Task: estimate the r2SCAN+rVV10 result for La2Pt2I (space group P63/mmc).
Answer: largest plasma energy ħω_p along any direction 2.68 eV and ratio of the second-smallest to the smallest plasma frequency 1.2

Task: estimate the r²SCAN result for NbP3O10 (space group #14) (remark: without LO-TO splitting).
Answer: top zone-centre optical mode 1356 cm-1

Q: What does r2SCAN+rVV10 give for YbMg2Sb2 (space group #164)?
A: The ΔE_f is -0.84 eV atom⁻¹.

Q: What does r2SCAN, Reuss's bound at 300 K give for TlSe-type KInS2?
A: The r2SCAN Reuss-averaged bulk modulus at room temperature is 23 GPa.

Task: estimate the r2SCAN+rVV10 result for Na2AuBi (space group #63).
Answer: theoretical density 7.19 g/cm^3, formation energy with respect to competing phases -20 meV/atom and energy of cohesion 2.57 eV atom⁻¹

Task: estimate the r²SCAN result for Na2SrP4O12 (space group P4/nbm).
Answer: cell volume per atom 12.7 A^3/atom
Experimentally, it has a volume of 12.74 Å³/atom (diffraction).

Q: What does r2SCAN+rVV10 give for Na2ZnPb (space group #63)?
A: The ΔE_f is -0.15 eV atom⁻¹.

Q: What does PBEsol, harmonic give for BaHoCu2O5 (space group #123)?
A: The lowest Γ-point optical phonon frequency (PBEsol, negative if imaginary) is 80 cm-1, the highest Γ-point phonon frequency without LO-TO splitting (PBEsol) is 547 cm-1, the min ω_ph(q) over cell-doubling q (PBEsol, < 0 if imaginary) is 51 cm-1, the PBEsol frequency of the most unstable phonon mode (negative, or 0 if no mode is unstable) is 0 cm-1, the highest phonon frequency calculated with PBEsol is 547 cm-1 and the average phonon frequency (PBEsol) is 273 cm-1.

Task: estimate the HSE06, on the structure from r2SCAN result for K2Zn(N3)4 (space group P-4).
Answer: electronic contribution to the relative permittivity at the HSE06 level 2.04

Q: What does r²SCAN give for TlGaO2 (space group #155)?
A: The ΔE_f is -1.57 eV atom⁻¹.

Q: What does r2SCAN+rVV10 give for SrI2 (space group #58)?
A: The magnetic moment is 0.00 Bohr magnetons per atom.

Task: estimate the PBEsol, harmonic result for 2H-PbI2 (space group P-3m1).
Answer: lowest Γ-point optical phonon frequency (PBEsol, negative if imaginary) 62 cm-1, highest Γ-point phonon frequency without LO-TO splitting (PBEsol) 113 cm-1, min ω_ph(q) over cell-doubling q (PBEsol, < 0 if imaginary) 11 cm-1, PBEsol frequency of the most unstable phonon mode (negative, or 0 if no mode is unstable) 0 cm-1, highest phonon frequency calculated with PBEsol 123 cm-1 and average phonon frequency (PBEsol) 63 cm-1
Experimentally, PbI2 (layered hexagonal, P-3m1) has a highest zone-centre phonon of 94.1 cm⁻¹ (film, 300 K, Raman).

Task: estimate the HSE06+D3 result for KGeAs (space group #160).
Answer: magnetic moment 0.00 Bohr magnetons per atom

Task: estimate the r2SCAN with spin-orbit coupling result for TlAuTe2 (space group P4/mbm).
Answer: signed inversion gap at the r2SCAN level (positive if normal, negative if inverted) 1.09 eV

Task: estimate the a calculation of effective masses (r2SCAN on HSE06's structure, without spin-orbit coupling) result for LiSi2N3 (space group #36).
Answer: effective hole mass m_h* along the direction of smallest mass 0.97 m_e, maximum eigenvalue of the hole effective-mass tensor 5.36 m_e, energy separation to the next band at the valence band maximum 0.11 eV, minimum CB to CB+1 separation ΔE_min around the CBM 0.12 eV and minimum splitting between the top two valence bands near the VBM 0.00 eV

Task: estimate the PBEsol, Reuss's bound at 300 K result for LiPd2Ga3 (space group P-3m1).
Answer: Reuss-averaged bulk modulus at room temperature (PBEsol) 105.9 GPa

Task: estimate the r²SCAN result for Cu3NbPdTe4 (space group P-43m).
Answer: ΔE_f -0.23 eV atom⁻¹

Q: What does HSE give for Mg2SbI (space group R-3m)?
A: The calculated band gap is 1.66 eV.

Task: estimate the HSE result for Li3FeF6 (space group #146).
Answer: cell volume per atom 10.0 A^3/atom

Q: What does r²SCAN give for NiCuH2 (space group R-3m)?
A: The theoretical density is 7.75 g/cm^3, the formation energy with respect to competing phases is 58 meV/atom, the energy of cohesion is 3.25 eV atom⁻¹ and the DOS(E_F) is 0.19 per eV per atom.

Task: estimate the r2SCAN+rVV10 with independent particles and r2SCAN+rVV10's gap result for Rb2NiCl6 (space group I4/mmm).
Answer: ion-clamped dielectric constant within the independent-particle approximation (IPA) 22.88 and polarization anisotropy of the absorption onset 0.37 eV

Task: estimate the r2SCAN+rVV10 result for K3HTe (space group #221).
Answer: theoretical density 2.76 g/cm^3, formation energy with respect to competing phases -37 meV/atom and energy of cohesion 2.41 eV atom⁻¹

Q: What does r²SCAN give for Cs6W2MoO12 (space group #12)?
A: The magnetic moment is 0.00 Bohr magnetons per atom.

Q: What does a learned potential, Reuss's bound at 300 K, on a structure that the potential relaxed and DFT didn't give for Li3NiCoO5 (space group C2/m)?
A: The bulk modulus in the Reuss approximation at room temperature computed with a machine-learned force field is 129.1 GPa.

Task: estimate the r2SCAN+rVV10 result for Cs2SiAsP (space group #12).
Answer: calculated E_g (direct) 1.83 eV

Task: estimate the r2SCAN+rVV10 result for Li3AuS2 (space group #132).
Answer: maximum eigenvalue of the hole effective-mass tensor 1.27 m_e, energy separation to the next band at the valence band maximum 0.65 eV, minimum CB to CB+1 separation ΔE_min around the CBM 0.00 eV and minimum splitting between the top two valence bands near the VBM 0.58 eV

Q: What does r²SCAN give for BP (space group #160)?
A: The hole DOS mass is 0.737 m_e and the energy separation to the next band at the valence band maximum is 0.00 eV.

Task: estimate the HSE06 with spin-orbit coupling result for CsGeI3 (space group #31).
Answer: Rashba spin-orbit coupling parameter at the bottom of the conduction band in HSE06 2.04 eV Å, uniaxial spin fraction at the CB edge (HSE06) 99 %, overall weight of one spin axis in the CB-edge spin texture with the HSE06 hybrid functional 88 %, ΔE_valley (VBM, HSE06) 0.000 meV and HSE06+SOC band gap indirectness (E_dir − E_g) 0.02 eV

Q: What does HSE give for CsSnCl3 (space group #160)?
A: The calculated band gap is 1.70 eV.
As measured, CsSnCl3 (cubic perovskite, Pm-3m) has a band gap of 2.83 eV (powder, 300 K, UV-visible diffuse reflectance).

Task: estimate the linear response in r2SCAN result for AcRu2In2B (space group #123).
Answer: r2SCAN electron-phonon coupling strength 0.17

Q: What does PET-MAD, harmonic, on a structure that the potential relaxed and DFT didn't give for CsHg4PbAs2 (space group #123) (element: Cs)?
A: The lowest zone-center optical phonon frequency (MLIP, imaginary shown as negative) is -15 cm-1, the MLIP highest zone-center phonon frequency without the non-analytical correction is 126 cm-1, the minimum phonon frequency over cell-doubling q-points with a machine-learned interatomic potential (negative values denote imaginary frequencies) is -29 cm-1, the largest imaginary phonon frequency from a machine-learning potential (given as negative, 0 if none) is -29 cm-1 and the maximum phonon frequency (machine-learning potential) is 149 cm-1.

Task: estimate the optB88-vdW result for CsRhSb (space group #129).
Answer: cell volume per atom 36.5 A^3/atom